Q: What does GGA-PBE give for monoclinic Zr2Hf3C5 (C2/m)?
A: The mean atomic volume is 12.8 Å^3/atom.

Task: estimate the GGA-PBEsol result for tetragonal Mn2YBaO5 (P4/mmm) (FM state).
Answer: mean atomic volume 12.3 Å^3/atom
As measured, Mn2YBaO5 (P4/nmm) has a volume of 13.08 Å³/atom (diffraction).

Task: estimate the GGA-PBE result for HgZn (P-6m2).
Answer: mean atomic volume 20.9 Å^3/atom

Task: estimate the r2SCAN meta-GGA result for rhombohedral CdK4AsP (R3m).
Answer: mean atomic volume 37.3 Å^3/atom

Q: What does GGA-PBEsol give for tetragonal Zr2SrCaO6 (P4/mmm)?
A: The mean atomic volume is 14.0 Å^3/atom.

Task: estimate the MACE-MPA-0 (machine-learned potential) result for rhombohedral Ta2AgLiO6 (R32).
Answer: mean atomic volume 11.8 Å^3/atom

Task: estimate the PET-MAD-S 1.6 (machine-learned potential) result for hexagonal Ga2InAg3C3 (P-62m).
Answer: mean atomic volume 16.1 Å^3/atom

Q: What does PET-MAD-S 1.6 (machine-learned potential) give for rhombohedral Li2K2AsBr (R3m)?
A: The mean atomic volume is 33.7 Å^3/atom.

Q: What does optB88-vdW give for rhombohedral CdCl2 (R-3m)?
A: The mean atomic volume is 25.2 Å^3/atom.
As measured, CdCl2 (R-3m) has a volume of 24.94 Å³/atom (diffraction).

Task: estimate the PET-OMAD-S+D3(BJ) (machine-learned potential) result for rhombohedral BaB2ZrO6 (R-3) (biaxial ε_∥ = -2%, (0001) plane).
Answer: mean atomic volume 12.7 Å^3/atom
Experimentally, unstrained BaB2ZrO6 (R3c) has a volume of 13.07 Å³/atom (diffraction).

Task: estimate the PET-MAD-S 1.6 (machine-learned potential) result for Ni3AgIn6 (P3m1) (-1.2% biaxial strain in the (11-20) plane).
Answer: mean atomic volume 18.3 Å^3/atom

Task: estimate the GGA-PBEsol result for rhombohedral TiBaO3 (R3m) (-3% [0001] uniaxial strain).
Answer: mean atomic volume 12.5 Å^3/atom
As measured, unstrained TiBaO3 (R3m) has a volume of 12.84 Å³/atom (diffraction).

Q: What does GGA-PBE give for rock-salt InP?
A: The mean atomic volume is 21.2 Å^3/atom.
Measurements on InP (F-43m) find a volume of 25.03 Å³/atom (diffraction).

Task: estimate the SevenNet-0+D3(BJ) (machine-learned potential) result for monoclinic HfGeO4 (C2/m).
Answer: mean atomic volume 12.9 Å^3/atom
In the lab, HfGeO4 (I41/a) shows a volume of 10.34 Å³/atom (diffraction).

Task: estimate the SCAN result for Au3TaS2Te2 (Cmm2) (-0.8% biaxial strain in the (010) plane).
Answer: mean atomic volume 26.8 Å^3/atom

Q: What does SevenNet-0 (machine-learned potential) give for rhombohedral Zn2CdMgO4 (R3m) (biaxial ε_∥ = +1.5%, (0001) plane)?
A: The mean atomic volume is 13.7 Å^3/atom.

Q: What does DFT-LDA give for α-NaFeO2-type InNaO2 (R-3m)?
A: The mean atomic volume is 12.0 Å^3/atom.

Task: estimate the GGA-PBEsol result for hexagonal NaK2As (P63/mmc).
Answer: mean atomic volume 31.8 Å^3/atom

Task: estimate the PET-OMat-S (machine-learned potential) result for trigonal NiCoFe (P3m1).
Answer: mean atomic volume 11.1 Å^3/atom

Task: estimate the PET-OMat-S (machine-learned potential) result for orthorhombic Al2GaN3 (C222) (biaxial ε_∥ = +2%, (100) plane).
Answer: mean atomic volume 11.2 Å^3/atom

Q: What does optB86b-vdW give for tetragonal NbTiN2 (P4/mmm) (biaxial ε_∥ = -2.4%, (001) plane)?
A: The mean atomic volume is 9.8 Å^3/atom.

Q: What does GGA-PBEsol give for orthorhombic TaW5 (Cmmm)?
A: The mean atomic volume is 16.0 Å^3/atom.

Q: What does vdW-DF-C09 give for orthorhombic Ni2GeSi (Pmn21) (biaxial ε_∥ = +2%, (010) plane)?
A: The mean atomic volume is 13.0 Å^3/atom.

Task: estimate the GFN1-xTB (tight binding) result for zinc-blende SiGe (F-43m).
Answer: mean atomic volume 23.1 Å^3/atom